Calculated properties

According to PBE, alpha-gallium(III) nitride has a mean electronic relative permittivity of 5.779 and a long-wavelength refractive index (mean over directions) of 2.404. In experiments on it, the electronic permittivity is 5.5 and the refractive index is 2.35 (wurtzite, at 1000 nm).

According to PBEsol, Sn3Hf3N8 (space group #146) (remark: doubtful) has a mean electronic relative permittivity of 6.695 and a long-wavelength refractive index (mean over directions) of 2.587.

According to PBE, HfSiC2 (space group P63mc) (+1.5% biaxial strain in the (0001) plane) (remark: doubtful) has a mean electronic relative permittivity of 11.38 and a long-wavelength refractive index (mean over directions) of 3.374.

At the LDA level, B3 aluminium antimonide ((001) in-plane biaxial strain of +3%, no out-of-plane cell relaxation) (remark: doubtful) shows a mean electronic relative permittivity of 12.73. In the lab, unstrained AlSb (cubic, F-43m) shows an electronic permittivity of 10.24.

At the PBEsol level, tetragonal CsAuCl3 perovskite (space group I4/mmm) (+2.4% uniaxial strain along [001]) (remark: doubtful) shows a mean electronic relative permittivity of 11.94 and a long-wavelength refractive index (mean over directions) of 3.455.

According to PBEsol, cuprous selenide (space group #166) (fixed Cu2S cell) (remark: doubtful) has a mean electronic relative permittivity of 15.39. In experiments on unstrained Cu2Se (α, Fm-3m), the electronic permittivity is 11.6.

According to RPBE, beta-trisilicon tetranitride (-0.8% biaxial strain parallel to (0001)) has a mean electronic relative permittivity of 4.209. In the lab, unstrained Si3N4 (P63/m) shows an electronic permittivity of 4.

According to RPBE, PtCs2H6 (space group #225) has a mean electronic relative permittivity of 2.752, a long-wavelength refractive index (mean over directions) of 1.659 and a birefringence (extraordinary less ordinary index) of 0.000.

According to LDA, CuBaTeF (space group #129) (remark: doubtful) has a mean electronic relative permittivity of 7.282 and a long-wavelength refractive index (mean over directions) of 2.699.

At the LDA level, bismuth tetrathiophosphate (space group #82) (remark: doubtful) shows a mean electronic relative permittivity of 11.98 and a long-wavelength refractive index (mean over directions) of 3.461.

According to PBEsol, Tl2As2SnS6 (space group #147) (remark: doubtful) has a mean electronic relative permittivity of 9.196 and a long-wavelength refractive index (mean over directions) of 3.032.

According to PBE+D3(BJ), vacancy-ordered double perovskite Cs2TeCl6 (space group Fm-3m) has a mean electronic relative permittivity of 3.330, a long-wavelength refractive index (mean over directions) of 1.825 and a birefringence (extraordinary less ordinary index) of 0.000.

According to PBE, zinc-blende cadmium(II) sulfide ((001) in-plane biaxial strain of +3%, no out-of-plane cell relaxation) (remark: doubtful) has a mean electronic relative permittivity of 6.423 and a long-wavelength refractive index (mean over directions) of 2.534. Experiment gives unstrained CdS (hawleyite, F-43m) a refractive index of 2.5 (at 589 nm). Experiment gives unstrained CdS (zincblende, F-43m) an electronic permittivity of 5.27.

According to r2SCAN+D3(BJ)-ATM, Ca2VN3 (space group C2/c) (+2.25% biaxial strain in the (001) plane) has a mean electronic relative permittivity of 6.298 and a long-wavelength refractive index (mean over directions) of 2.510.

According to PBEsol, ordered Mg0.6Zn0.4S (space group #139) (remark: doubtful) has a mean electronic relative permittivity of 7.411 and a long-wavelength refractive index (mean over directions) of 2.722.

At the PBE level, zinc-blende GaP (space group F-43m) (on the lattice of AlP) shows a mean electronic relative permittivity of 10.63, a long-wavelength refractive index (mean over directions) of 3.261 and a birefringence (extraordinary less ordinary index) of 0.000. As measured, unstrained GaP (F-43m) has a refractive index of 3.3 (300 K). As measured, unstrained GaP (cubic, F-43m) has an electronic permittivity of 9.11.